Crystal & Space group & expt. & Method & Remark & Result \\
\hline
chalcopyrite silver indium disulfide & I$\bar{4}$2d, no. 122 & - & r2SCAN & - & energy of formation -0.58 eV/atom \\
Ga$_{3}$Co & P4$_{2}$/mnm, no. 136 & - & r2SCANh & - & spin moment of Co 0.00 μB \\
cubic yttrium sesquioxide & - & band gap 5.6 eV (approximate value) & HSE06+D3 & - & calculated band gap 5.79 eV \\
Cd4As2Br3 & Pa-3 & a = 12.625 Å (150 K, diffraction) & rev-vdW-DF2 & - & lattice constant a 12.725 Å \\
hexagonal magnesium diboride & - & - & LAK & without LO-TO splitting & top optical phonon 720 cm-1 \\
M'-type yttrium orthotantalate & - & optical gap 5.1 eV (at an unstated temperature, from absorption and luminescence, on a powder) & LDA & - & calculated band gap 4.00 eV \\
Nb$_{2}$K$_{4}$S$_{11}$ & Pca2$_{1}$, no. 29 & - & r2SCAN+rVV10 & - & cohesive energy 4.09 eV per atom \\
millerite (nickel sulphide) & R3m, no. 160 & - & revTPSS & - & net moment 0.00 μB/atom \\
Ni3TeO6 & R3 & ordered moment 1.93 μB (for Ni, taken as equal on the three Ni sites, at 1.5 K, by neutron diffraction, on a powder) & B3LYP & - & spin moment of Ni 1.69 μB \\
Co3O4 & Fd-3m & highest zone-centre phonon 689.6 cm⁻¹ (polycrystal, 295 K, Raman) & r2SCAN+D3 & D3 may have made this false; without LO-TO splitting & top optical phonon 694 cm-1 \\
B2 zirconium cobalt & Pm$\bar{3}$m, no. 221 & volume 16.29 Å³/atom (diffraction) & r2SCAN0 & - & volume 17.2 Å³/atom \\
Co$_{3}$YB$_{2}$ & P6/mmm, no. 191 & - & HSE06+D3 & - & spin moment of Co 1.12 μB \\
Ir$_{2}$Gd & Fd$\bar{3}$m, no. 227 & a = 7.55 Å (C15 Cu2Mg type) & BLYP & - & lattice constant a 7.731 Å \\
V & Im-3m & longitudinal speed of sound 6 km/s (polycrystal, 293 K), transverse speed of sound 2.8 km/s, Debye temperature 380 K (bcc, calorimetric) & optB88-vdW & - & longitudinal speed of sound 5.78 km/s; transverse speed of sound 1.77 km/s; Debye temperature 227 K \\
B2 caesium chloride & - & shear modulus 10.1 GPa, Young's modulus 25.17 GPa (CsCl structure, polycrystal, 298 K, Voigt-Reuss-Hill average of single-crystal constants, from single-crystal elastic constants), Poisson's ratio 0.27, C11 36.44 GPa (single crystal, 298 K), C12 8.82 GPa (CsCl type, single crystal, 298 K) & revPBE & - & isotropic shear modulus 4.38 GPa; isotropic Young's modulus 11.5 GPa; isotropic Poisson's ratio 0.313; elastic constant C11 27.1 GPa; elastic constant C12 1.8 GPa; elastic constant C13 1.8 GPa \\
Ca5(BO3)3F & Cm & - & SCAN & - & calculated band gap 4.85 eV \\